{"compound": "A15 V3Si", "system": "uniaxial strain ε = -1% along [110]", "method": "HSE06", "remark": "without LO-TO splitting", "highest Γ-point phonon frequency [cm⁻¹]": 362}
{"compound": "2H delafossite CuAlO2", "method": "HSE06", "remark": "without LO-TO splitting", "highest Γ-point phonon frequency [cm⁻¹]": 870, "experimental value": "CuAlO2 (delafossite 3R, R-3m): highest zone-centre phonon = 773 cm⁻¹ (powder, 300 K, Raman spectroscopy)"}
{"compound": "Ta2V3Cr", "space_group": "R-3m", "system": "on the lattice of Zr2V3Cr", "method": "MACE-MPA-0 (machine-learned potential)", "remark": "doubtful: it relaxed to a cell whose proportions differ from the given one's by over 8%; without LO-TO splitting", "highest Γ-point phonon frequency [cm⁻¹]": 241}
{"compound": "ordered AlP0.4As0.4Sb0.2", "space_group": "Imm2", "method": "PET-OMAD-S (machine-learned potential)", "remark": "without LO-TO splitting", "highest Γ-point phonon frequency [cm⁻¹]": 419}
{"compound": "ordered Ga0.8Al0.2P0.8Sb0.2", "space_group": "Imm2", "system": "-3% (001) biaxial strain", "method": "GFN1-xTB (tight binding)", "remark": "without LO-TO splitting", "highest Γ-point phonon frequency [cm⁻¹]": 444}
{"compound": "Sc4GeSe2O", "space_group": "P2/m", "method": "MACE-MPA-0 (machine-learned potential)", "remark": "without LO-TO splitting", "highest Γ-point phonon frequency [cm⁻¹]": 276}
{"compound": "Be2Mg2SeTe3", "space_group": "P-4m2", "method": "r2SCAN", "remark": "without LO-TO splitting", "highest Γ-point phonon frequency [cm⁻¹]": 482}
{"compound": "GaTeCl", "space_group": "P2_1/m", "method": "LDA", "remark": "without LO-TO splitting", "highest Γ-point phonon frequency [cm⁻¹]": 399}